TaNbO₅ (Pmm2), neutral Ta(Nb) defect, 28-atom cell / DFT-PBE / mean outward shift of the defect site's first shell of neighbours 0.001 Å / largest shift of a host atom 0.031 Å
Se₈S (P1) / DFT (LDA) / hole mass (harmonic mean over directions) 0.244 m_e
HfSnGeSi₃N₈ (Pm) / DFT-PBEsol / formation energy -0.75 eV per atom
MgSn₅O₆ (Cm), neutral V(O) defect (site 2 of 3), 36-atom cell, from the pure elements / r²SCAN+rVV10 (remark: doubtful: it includes the strain energy of another functional's geometry) / formation energy 4.80 eV
ordered In₀.₂₅Ga₀.₇₅P (P3m1), (11-20) facet, 4.0 Å film / DFT-r2SCAN / electron affinity 3.75 eV
Ni₃Al₄ (C2/m), (001) facet, 9.0 Å film / DFT-PBEsol / density of states within about 0.2 eV of the Fermi level 0.553 states/eV per atom
WSSe (R3m), sheet, 1 layer / WC (remark: doubtful) / ionization potential 5.25 eV
delta′-Ti₂N (I4₁/amd), (001) facet, 4.4 Å film / DFT-PBE / mean distance to the nearest neighbour 2.097 Å / distance between the film's outermost nuclei 2.542 Å / shortest distance between two atoms 2.093 Å
FeSi-type PtAl, (001) facet, 9.7 Å film / DFT-r2SCAN / work function 4.52 eV
AlBN₂ (P3m1) / DFT-PBE / lattice constant a 2.860 Å / lattice constant c 9.395 Å / density 3.284 g/cm³ / mean distance to the nearest neighbour 1.665 Å / shortest distance between two atoms 1.523 Å
In₃SbPAs (P3m1) / DFT-PBE (remark: doubtful: the cell and its end members may not have kept one structure) / energy of mixing from In3P2As and In3Sb2As in the P3m1 structure 25.59 meV/atom
pyrite-type ZnSe₂, (110) facet, 8.8 Å film / DFT-PBE / computed band gap 0.92 eV
Li₂TaNbS₆ (R3) / HSE06@PBE / computed band gap 1.77 eV
InGa₃As₂Sb₂ (P3m1), (11-20) facet, 10.7 Å film / DFT-PBEsol (remark: doubtful: it includes the strain energy of another functional's geometry) / surface energy 0.42 J/m²
RuCoAl₄ (R-3m), Ge(Al) defect (4-fold site), 25% Ge / DFT-PBE / density of states within about 0.4 eV of the Fermi level 0.522 states/eV per atom
CoCu (R-3m), Al(Co) defect, 25% Al / DFT-PBE / density of states within about 0.4 eV of the Fermi level 0.792 states/eV per atom / spin polarisation near the Fermi level -60.95 % / net spin moment of the cell 3.752 μB / largest spin moment on one atom 1.272 μB
cubic ScN, (001) facet, 6.8 Å film / LDA (VWN) (remark: doubtful: it includes the strain energy of another functional's geometry) / surface energy 1.56 J/m²
Hf₄CN₃ (Pm-3m), neutral V(Hf) defect (next to 6 N), 32-atom cell / DFT-PBE / mean outward shift of the defect site's first shell of neighbours 0.085 Å / largest shift of a host atom 0.085 Å
Fe₂TeO₆ (P4₂/mnm) / PBE+U (remark: not the ground state) / net magnetic moment 1.10 μB per atom
Ga2TeSe (P63mc), sheet, 2 layers / rev-vdW-DF2 / computed band gap 0.81 eV [measured: GaTe0.5Se0.5 (alloy, monoclinic, C2/m): band gap = 1.8 eV (nanostructure, photoluminescence)]
In₂GaN₃ (Cmc2₁), (100) facet, 10.4 Å film / DFT (LDA) (remark: doubtful: it includes the strain energy of another functional's geometry) / surface energy 1.71 J/m²
orthorhombic GeSe, 2D slab, 4 layers / rev-vdW-DF2 / ionization potential 4.73 eV [measured: GeSe (orthorhombic layered, Pnma): ionisation energy = 5.48 eV (XPS)]
CaCdBr4 (C2/m) / PBE+D3(BJ) / computed smallest direct gap 3.070 eV
ordered Ge₀.₃Si₀.₇ (Cm), Mg(Si) defect (site 2 of 7), 1 in 21 / DFT-PBE (remark: doubtful: the moment doesn't fit the electron count, so bands are partly filled on this k-mesh) / net spin moment of the cell 0.874 μB / largest spin moment on one atom 0.043 μB